Computed values

[HISS] monoclinic AuV (space group P21/m, no. 11), (100) facet, film thickness 8.2 Å: calculated energy gap = 0.00 eV
[r2SCAN+D3(BJ)] monoclinic ordered Cd0.25Zn0.75Se0.5Te0.5 (space group Cm, no. 8), (010) facet, film thickness 10.5 Å: calculated energy gap = 2.05 eV
[HSE06] orthorhombic HgCu2SiS2Se2 (space group Fmm2, no. 42): calculated energy gap = 1.34 eV
[GW (G₀W₀@r2SCAN)] rhombohedral BaSbO3 (space group R-3, no. 148): calculated energy gap = 1.64 eV; vs experiment: BaSbO3 (breathing-distorted cubic perovskite, Fm-3m): smallest direct gap 2.54 eV (powder, 300 K, diffuse reflectance spectroscopy)
[HISS] trigonal SrSiV2O8 (space group P-3, no. 147), (10-10) facet, film thickness 9.2 Å: calculated energy gap = 5.37 eV
[PBEsol] zinc-blende CdTe: calculated energy gap = 0.68 eV; vs experiment: band gap 1.43 eV (zincblende, 298 K)
[HSE06] tetragonal Pd2Ca2Sr (space group P4/mbm, no. 127), (100) facet, film thickness 15.8 Å: calculated energy gap = 0.00 eV
[M08-SO] monoclinic AuYSrS3 (space group P21/m, no. 11): calculated energy gap = 3.35 eV
[TASK] wurtz-stannite CdLi2GeS4, (110) facet, film thickness 10.2 Å: calculated energy gap = 3.89 eV; vs experiment: bulk CdLi2GeS4 (Pmn21): band gap 3.1 eV (powder, diffuse reflectance)
[GW (G₀W₀@r2SCAN)] Ge2SeTe (space group Pmc21), sheet, 1 layer: calculated energy gap = 1.59 eV
[r2SCAN+rVV10] monoclinic Nb2Ca2O7 (space group C2/m, no. 12): calculated energy gap = 4.61 eV; vs experiment: Nb2Ca2O7 (phase not stated): band gap 4.3 eV (powder)
[HISS] tetragonal CrMo4 (space group I4/m, no. 87), (110) facet, film thickness 4.9 Å: calculated energy gap = 0.00 eV
[HSE06] orthorhombic Y2MgBaO5 (space group Immm, no. 71), (100) facet, film thickness 3.8 Å: calculated energy gap = 3.72 eV
[r²SCAN] trigonal SrBa2S3 (space group P-3m1, no. 164), (10-10) facet, film thickness 15.2 Å: calculated energy gap = 1.75 eV
[HSE06+D3(BJ)] trigonal PdPtTe3Se (space group P3m1, no. 156), sheet, 3 ML: calculated energy gap = 0.00 eV
[HSE06] tetragonal Ni2NbTiSi4 (space group P4mm, no. 99): calculated energy gap = 0.00 eV